lanthanum silver oxysulfide in P3m1, no. 156, +3.6% uniaxial strain along [1-100] | PET-OMAD-S (machine-learned potential) | V/N: 21.4 Å³ per atom; vs experiment: unstrained LaAgOS (P4/nmm): volume 18.74 Å³/atom (diffraction)
TiAlO3 in R3c | LDA | V/N: 9.2 Å³ per atom
GaBN2 in Pmm2, no. 25 | rev-vdW-DF2 | V/N: 11.4 Å³ per atom
Y2InSc2N5 in Immm, no. 71 | r2SCAN | V/N: 13.0 Å³ per atom